Simulation summary

With r²SCAN, we obtain for ScNi2As2 [#129] a volume per atom of 15.0 Å3/atom.
Calculations on Ag16Mg7TeO32 [#82] with GGA-PBEsol yield a volume per atom of 11.5 Å3/atom.
In experiments on ZrO2 (Pca21), the volume is 11.28 Å³/atom (diffraction). With SCAN, we obtain for ferroelectric orthorhombic ZrO2 a volume per atom of 11.4 Å3/atom.
Calculations on Ta4Co4Si7 [#139] with r²SCAN yield a volume per atom of 12.8 Å3/atom.
Calculations on ScSbO4 [P21/c] with HSE yield a volume per atom of 11.5 Å3/atom.
Calculations on LiZr36 [#187] (no spin) with r²SCAN yield a volume per atom of 23.3 Å3/atom.
Calculations on Ba4As3 [#220] with r²SCAN yield a volume per atom of 35.5 Å3/atom.
Calculations on InSbTe3 [#11] with r2SCAN+rVV10 yield a volume per atom of 32.9 Å3/atom.